Calculated properties

In experiments on Ta2PdS6 (C2/m), a = 11.787, b = 3.272, c = 9.971 Å (diffraction, on the paper's own axes).
Task: estimate the r2SCAN+D3(BJ) result for Ta2PdS6 (C2/m).
Answer: lattice constant a 11.84 Å, lattice constant b 3.275 Å and lattice constant c 9.967 Å